Computed values

[r²SCAN] orthorhombic Hf4PtGa3 [Pmm2, #25]: d_NN(Ga–Ga) = 2.52 angstrom, shortest Pt–Ga bond length = 2.63 angstrom, shortest Hf–Pt bond length = 2.70 angstrom, shortest Hf–Ga bond length = 2.74 angstrom
[r²SCAN] tetragonal HoCu2Ge2 [I4/mmm, #139]: B_0 = 114 GPa
[r²SCAN+rVV10] triclinic Tl2UBr6 [P-1, #2]: effective density of states in the valence band at 300 K = 2.1e+20 cm⁻³, energy separation to the next valence band of the same spin = 0.06 eV, absolute energy difference between the majority- and minority-spin VBMs = 1.46 eV
[r²SCAN] hexagonal CaAs2O6 [P6_3/mcm, #193]: average Bader charge of Ca = 1.69 e, average Bader charge of As = 2.89 e, average Bader charge of O = -1.24 e
[r²SCAN] hexagonal FeV3S6 [P6_322, #182]: iron electric field gradient (V_zz) = 12.8 ×10²¹ V/m², EFG asymmetry (Fe) = 0.28, sulfur electric field gradient (V_zz) = 3.39 ×10²¹ V/m², EFG asymmetry (S) = 0.81, magnitude of the S quadrupole coupling constant = 5.68 MHz, highest nuclear quadrupole resonance frequency of sulfur = 3.13 MHz
[r²SCAN+rVV10] tetragonal CuN3 [I4_1/amd, #141]: hydrostatic pressure coefficient of the energy gap = -85.1 meV/GPa, calculated volumetric deformation potential of the energy gap = 1.87 eV, calculated rate of change of the minimum vertical gap with the natural logarithm of volume = 1.87 eV, K = 21.9 GPa [measured: CuN3 (I41/a): bulk modulus = 23 GPa]
[r²SCAN] cubic Ca6Ge2ON [Fm-3m, #225]: shortest Ca–N bond length = 2.35 angstrom, shortest Ca–O bond length = 2.39 angstrom, shortest Ca–Ge bond length = 3.36 angstrom
[r²SCAN] orthorhombic SrNi2Si [Pmmn, #59]: CIELAB lightness L* = 78, CIELAB a* = 1, CIELAB b* (+ yellow, − blue) = 7, CIE 1976 a,b chroma = 7
[r²SCAN] hexagonal YNiPt [P-62m, #189]: volume-normalized absorption cross section of a small nanosphere in water (400–700 nm) = 15 μm²/μm³, volume-normalized absorption cross section of a small nanosphere in water (700–1350 nm) = 4.7 μm²/μm³
[r²SCAN+U] monoclinic Na2BaFeV2O8 [C2/m, #12]: average Bader charge of Na = 0.90 e, average Bader charge of Ba = 1.64 e, average Bader charge of Fe = 1.57 e, average Bader charge of V = 2.24 e, average Bader charge of O = -1.19 e
[r²SCAN] rhombohedral LaSc2Ag2Sn2 [R-3m, #166]: reflectivity for light of wavelength 450 nm = 47 %, reflectivity for light of wavelength 550 nm = 49 %, reflectivity for light of wavelength 633 nm = 50 %, reflectivity for light of wavelength 650 nm = 49 %
[r²SCAN] tetragonal Au3Zn [I4/mmm, #139]: volume = 17 Å^3/atom [measured: Au3Zn (Cmce): volume = 16.26 Å³/atom (diffraction)]
[r²SCAN+U] rhombohedral RbCeZn2Br8 [R-3, #148]: volume = 34 Å^3/atom
[r²SCAN] hexagonal Cs2BO3 [P6_3/mmc, #194]: volume magnetization μ_0M = 0.086 T
[r²SCAN] hexagonal YHf5 [P-62m, #189]: volume = 24 Å^3/atom
[r²SCAN+U] rhombohedral NiGe(BO3)2 [R-3, #148]: average Bader charge of Ni = 1.42 e, average Bader charge of Ge = 2.61 e, average Bader charge of B = 2.43 e, average Bader charge of O = -1.48 e